With DFT-PBEsol, we obtain for Pb substituting for Ge (PbGe) in D019 Fe3Ge (space group P63/mmc) (Pb doping level: 25%) a lattice constant a of 5.160 Å, a lattice constant c of 4.196 Å, a mean distance from the doped site to its 12 nearest neighbours of 2.632 Å and a change in volume per atom of 5.575 %.
Calculations on Pb substituting for Ta in C15 TaV2 (space group Fd-3m) (1 in 8) with DFT-HSE06 (remark: doubtful: it includes the strain energy of another functional's geometry) yield a substitution energy of 1.21 eV.
Calculations on P substituting for Se (PSe) (site 1 of 2) in WNbS3Se (space group P3m1) (P doping level: 25%) with BEEF-vdW yield a density of states within about 0.4 eV of the Fermi level of 0.496 states/eV per atom.
Calculations on the (110) surface plane of Al5CoRu4 (space group P4/mmm) (4.2 Å thick layer) with DFT-r2SCAN yield a surface energy of 2.46 J/m2.
Calculations on a neutral S interstitial (S_i) in MoWNbS6 (space group P3m1) (36-atom cell, chemical potentials of the pure elements) with MACE-MPA-0 (machine-learned potential) (remark: doubtful: it includes the strain energy of another functional's geometry) yield a defect formation energy of 2.88 eV.
With PBEsol+DMFT, we obtain for Bi substituting for Rh in ZnRhF6 (space group R-3) (1 in 4) a largest lasting moment of a d shell in the paramagnet of 0.909 μB and a largest instantaneous moment of a d shell of 1.356 μB.
Calculations on CsRbCaCl4 (space group I4mm) with DFT-PBEsol yield a calculated smallest direct gap of 5.115 eV.
With DFT-r2SCAN, we obtain for a neutral vacancy on the As sublattice (VAs) in In4P3As (space group I212121) (32-atom simulation cell) (remark: doubtful: the moment doesn't fit the electron count, so bands are partly filled on this k-mesh) a net spin moment of the cell of 0.556 μB and a largest spin moment on one atom of 0.039 μB.
With MS0, we obtain for EuGe2-type barium silicide a density of states within about 0.4 eV of the Fermi level of 0.216 states/eV per atom.
With DFT-HSE06, we obtain for substitutional Ni (NiSi) (site 1 of 3) in open-framework elemental silicon (Si24) (space group Cmcm) (1/36 substitution) a calculated gap between filled and empty levels of 0.426 eV.
Calculations on the (100) surface of V3B2 (space group P4/mbm) (11.4 Å film) with PET-OMat-S (machine-learned potential) yield a surface energy of 3.76 J/m2.
Calculations on the (10-10) surface plane of Cu3Sc3SiGe2 (space group P-62m) (16.7 Å thick layer) with PET-OMAD-S (machine-learned potential) yield a surface energy of 1.77 J/m2.
With PET-OMat-S+D3(BJ) (machine-learned potential), we obtain for a neutral Zn vacancy (site 2 of 2) in Hg2Zn2SeTe3 (space group P3m1) (32-atom cell, from the pure elements) a defect formation energy of 1.84 eV.
Calculations on SnGe2Si7 (space group P1) with DFT-HSE06 (remark: doubtful) yield a calculated widest gap near the Fermi level of 1.010 eV and a calculated gap between filled and empty levels of 1.010 eV.
With DFT-r2SCAN, we obtain for Ni substituting for Rh (NiRh) (site 2 of 3) in GaRh4La2As3 (space group C222) (1/12 substitution) a density of states within about 0.4 eV of the Fermi level of 0.607 states/eV per atom.
With AM05, we obtain for W substituting for Nb (WNb) in C40 niobium digermanide (1/9 substitution) (remark: doubtful: it includes the strain energy of another functional's geometry) a substitution energy of 1.43 eV.
With r²SCAN+D3(BJ), we obtain for a sheet of ZrTi2SnSe8 (space group C2/m) (1 layer) a cleavage energy of 0.36 J/m2.
Calculations on the (101) surface of Co4Pt5Ni4 (space group I4/m) (10.2 Å film) with DFT-PBEsol yield a density of states within about 0.2 eV of the Fermi level of 1.226 states/eV per atom, a spin polarisation near the Fermi level of -64.97 % and a largest spin moment on one atom of 2.006 μB.
Calculations on a (11-20) surface slab of SrGeF (~8 Å thick, indexed on the ordered crystal's axes, outermost Ge replaced by Pb) with DFT-HSE06 (remark: doubtful) yield an electron affinity of 2.99 eV.
Calculations on a neutral Sb interstitial (Sb_i) in Pd3MgCa2Sb4 (space group P-4m2) (30-atom simulation cell) with DFT-PBEsol yield a density of states within about 0.4 eV of the Fermi level of 0.349 states/eV per atom.
With optB86b-vdW, we obtain for Ir substituting for Sb (IrSb) (next to 6 Se) in Sb2Se2Te (space group R3m) (1/14 substitution) a calculated widest gap near the Fermi level of 0.353 eV and a calculated gap between filled and empty levels of 0.353 eV.
Calculations on the (100) surface of Ni3Al2 (space group Fdd2) (8.4 Å film) with MACE-MPA-0 (machine-learned potential) yield a surface energy of 1.94 J/m2.
Calculations on the (100) surface of Sr3AsSb (space group Pmmn) (7.1 Å film) with PET-OMAD-S+D3(BJ) (machine-learned potential) yield a surface energy of 0.97 J/m2.
With DFT-r2SCAN, we obtain for Ti substituting for Al (TiAl) (site 1 of 2) in Al2InAs3 (space group Cc) (1/12 substitution) a substitution energy of 0.65 eV.
With rigid-ion Morse (force field), we obtain for geikielite (magnesium titanium trioxide) (space group R-3) a bulk modulus of 165 GPa. In experiments on it, the bulk modulus is 161 GPa (single crystal, high-pressure single-crystal X-ray diffraction).
With PET-MAD-S 1.6 (machine-learned potential), we obtain for AgY5Se4 (space group C2/m) a shear modulus (Hill average) of 29.66 GPa, a Young's modulus (Hill average) of 78.34 GPa, a Poisson's ratio (Hill average) of 0.321, a longitudinal speed of sound in a polycrystal of 4.380 km/s, a transverse speed of sound in a polycrystal of 2.251 km/s and an elastic Debye temperature of 258.0 K.
Calculations on Ti substituting for Hf (TiHf) (site 1 of 2) in Hf4C2SbAs (space group P-6m2) (1/16 substitution) with DFT-HSE06 yield a density of states within about 0.4 eV of the Fermi level of 0.362 states/eV per atom.
Calculations on NiCo2PdGe2 (space group P3m1) with DFT-PBEsol yield an energy of formation of -0.27 eV/atom.
Calculations on the (11-20) surface plane of Cu2PtRh (space group R3m) (4.0 Å thick layer) with DFT-r2SCAN yield a surface energy of 2.09 J/m2.
With DFT-r2SCAN, we obtain for the (010) surface plane of SnAg4Au (space group Amm2) (9.2 Å thick layer) a surface energy of 0.81 J/m2.
Calculations on a neutral vacancy on the Nb sublattice (VNb) (site 4 of 4) in Nb6TaHf (space group Amm2) (32-atom cell, chemical potentials of the pure elements) with DFT-PBEsol yield a defect formation energy of 2.56 eV.
With DFT-r2SCAN, we obtain for Hf substituting for Co (HfCo) in C15 Co2Nb (space group Fd-3m) (1/16 substitution) a density of states within about 0.4 eV of the Fermi level of 1.370 states/eV per atom.